Experimentally, CdIn2Te4 (I-4) has a smallest direct gap of 1.25 eV (293 K, unpolarized, optical absorption).
Q: What does DD-r²SCANH give for defect chalcopyrite CdIn2Te4?
A: The calculated smallest direct gap is 1.879 eV.

Q: What does LDA give for AlIn3Ge2S2 (space group C2) (on the lattice of AlIn3Si2S2)?
A: The calculated smallest direct gap is 0.313 eV.

Task: estimate the LDA result for H3OI (space group R3m) (remark: doubtful: it relaxed to a cell whose proportions differ from the given one's by over 8%).
Answer: calculated smallest direct gap 3.674 eV

Task: estimate the HSEsol result for YSc3In2N6 (space group P3m1).
Answer: calculated smallest direct gap 1.922 eV

Task: estimate the HISS result for Cd2HgMgS4 (space group Pmm2).
Answer: calculated smallest direct gap 2.448 eV

Task: estimate the N12 result for NaNbF6 (space group Fm-3m) (on the lattice of InNbF6).
Answer: calculated smallest direct gap 5.644 eV

Task: estimate the HSE result for MgCdZn4Se6 (space group Pmm2).
Answer: calculated smallest direct gap 2.290 eV

Q: What does mBEEF give for Co4P4SeS3 (space group R3)?
A: The calculated smallest direct gap is 1.805 eV.

Q: What does SG4 give for SnCd4Se5 (space group I-4) (+2% biaxial strain in the (001) plane)?
A: The calculated smallest direct gap is 1.430 eV.

Q: What does r²SCAN0 give for Sr2CdS3 (space group Immm)?
A: The calculated smallest direct gap is 4.128 eV.

In experiments on HfO2 (monoclinic, P21/c) at ambient pressure, the smallest direct gap is 5.61 eV (powder, 300 K, diffuse reflectance).
Task: estimate the HSE result for ferroelectric orthorhombic HfO2 (under 2.5 GPa).
Answer: calculated smallest direct gap 6.318 eV

Q: What does r²SCAN+rVV10 give for Mg4ZnCdS6 (space group C2/m) (under 10 GPa)?
A: The calculated smallest direct gap is 2.284 eV.

Q: What does HSE give for ScAlTa2O8 (space group Imm2)?
A: The calculated smallest direct gap is 4.400 eV.

Task: estimate the DD-RSH-CAM result for Rb2Te5 (space group C2/m).
Answer: calculated smallest direct gap 1.180 eV

Task: estimate the HSE12 result for GaAl2BAs4 (space group R3m).
Answer: calculated smallest direct gap 1.113 eV and directional harmonic mean hole mass ⟨1/mh*⟩⁻¹ 0.210 m₀

Q: What does GGA-PBEsol give for CdZnTe2 (space group Pmc2_1) (+1.5% shear deformation between [100] and [001])?
A: The calculated smallest direct gap is 0.866 eV.